Calculated properties

MnRh₃B₂C₂ in P6̄m2, #187, +2.4% strain applied along the [0001] axis
functional: GGA-PBE
electronic density of states near the Fermi level (within about 0.2 eV): 0.282 states/eV per atom

FeGa2Te4 in P-42m
functional: r2SCAN+rVV10
total magnetic moment per atom: 0.00 μB per atom

Mg2CdZnO4 in Imm2
functional: PBE+D3
computed electronic band gap: 0.62 eV

Cd₂SSe in P3m1, #156, biaxially strained by +1% in the (0001) plane, cell otherwise fixed
functional: optB88-vdW
remark: doubtful: the differences between the cells may be largely numerical noise or rounding
harmonic mean of the directional hole effective masses: 0.216 m₀

half-Heusler LiZnP, +0.75% strain applied along the [110] axis
functional: GGA-PBEsol
lowest zone-centre optic mode frequency (negative when imaginary): 229.7 1/cm
average high-frequency dielectric constant: 10.02
direction-averaged n(0): 3.166

InN
functional: r²SCAN
atomic volume: 15.6 Å³/atom
observed: volume = 15.39 Å³/atom (diffraction)

Sr2TiRuO6 in P4/mmm, at 1.5 GPa
functional: GGA-PBEsol
remark: doubtful
atomic volume: 11.7 Å³/atom

CoNiAl₃ in R3m, #160
functional: PET-OMat-S (machine-learned potential)
ΔEf: -0.07 eV/atom

beta-Ge₃N₄ in P6₃/m, #176
functional: DFT-LDA
remark: doubtful: it includes the strain energy of another functional's geometry
relative energy E_rel (reference: Fd3̄m structure): -68.75 meV/atom

SrCa₄S₅ in R3̄m, #166
functional: PET-OMAD-S (machine-learned potential)
G_VRH: 38.14 GPa
Young's modulus (Voigt–Reuss–Hill average): 94.07 GPa
elastic tensor component C11: 106.7 GPa
elastic tensor component C12: 31.22 GPa
elastic tensor component C13: 38.39 GPa
elastic tensor component C33: 99.66 GPa

W₂VN₃ in P6̄, #174
functional: PET-OMat-S (machine-learned potential)
remark: without LO-TO splitting
ω_max(Γ): 676 1/cm

InGaO3 in P63/mmc, -1.6% biaxial strain in the (0001) plane
functional: PBE0@PBE
computed electronic band gap: 3.72 eV
observed: unstrained InGaO3 (β-Ga2O3 type, C2/m): band gap = 3.3 eV (approximate)

W₂MoSi₆ in I4/mmm, #139
functional: DFT-LDA
atomic volume: 13.2 Å³/atom

zinc-blende AlP in F4̄3m, #216
functional: GFN1-xTB (tight binding)
empirical Vickers hardness estimate: 5.720 GPa
longitudinal acoustic velocity (polycrystalline average): 7.317 km/s
transverse sound velocity vt of the polycrystalline aggregate: 4.114 km/s
elastic Debye temperature θD: 490.1 K
observed: Knoop hardness = 500 kgf/mm² (zincblende, 300 K), Debye temperature = 687 K (300 K)

Co3SeSn2S in R3m
functional: GGA-PBEsol
total magnetic moment per atom: 0.13 μB per atom

2H-WSe₂, biaxially strained by +1.5% in the (0001) plane
functional: PBE+D3(BJ)
strain energy per atom: 6.164 meV/atom
avg. in-plane stress (+ = tension): 3.303 GPa

CdSn₂O₃ in C2/m, #12, -1.2% strain applied along the [010] axis
functional: r²SCAN
longest center-to-vertex distance in the Sn coordination polyhedron: 2.217 Å
mean lateral strain ε_lat: 0.284 %

RuIn₃ in P4₂/mnm, #136, +3% strain applied along the [001] axis
functional: HSE06@PBE
computed direct band gap: 0.992 eV

WReS₄, two-dimensional crystal
functional: GGA-PBE
electronic density of states near the Fermi level (within about 0.2 eV): 0.448 states/eV per atom

Mn2Fe2PdNi3 in Pmmm, +1.5% uniaxial strain along [010], other dimensions held
functional: GGA-PBE
electronic density of states near the Fermi level (within about 0.2 eV): 1.057 states/eV per atom
near-EF spin polarization: -55.81 %
maximum local spin moment: 3.425 Bohr magnetons
strain energy per atom: 1.437 meV/atom
longitudinal stress in uniaxial tension (+) or compression (−): 2.744 GPa

In₂SeS, two-dimensional crystal
functional: MS2
remark: doubtful
EA: 4.19 eV

MgSn₅O₆ in P4mm, #99, biaxially strained by +1.5% in the (001) plane, cell otherwise fixed
functional: PBE+D3(BJ)
harmonic mean of the directional hole effective masses: 1.460 m₀
strain energy per atom: 3.874 meV/atom
avg. in-plane stress (+ = tension): 2.576 GPa

HgTe in F4̄3m, #216, +1.6% strain applied along the [001] axis
functional: Stillinger-Weber (force field)
strain energy per atom: 0.803 meV/atom
longitudinal stress in uniaxial tension (+) or compression (−): 0.482 GPa

monoclinic HfO₂ in P2₁/c, #14, 3 GPa
functional: HSE06@PBE
computed direct band gap: 6.045 eV
observed: HfO2 (monoclinic, P21/c) at ambient pressure: smallest direct gap = 5.61 eV (powder, 300 K, diffuse reflectance)